First-principles data

(11-20) CoLuTeSe surface (space group #156), 5.6 Å thick film; revPBE (remark: doubtful: it includes the strain energy of another functional's geometry); surface energy: 0.69 J/m²
Fe2BaS3 (space group #63); DFT-PBEsol; V/N: 19.0 Å3/atom [experiment: volume = 21.70 Å³/atom (diffraction)]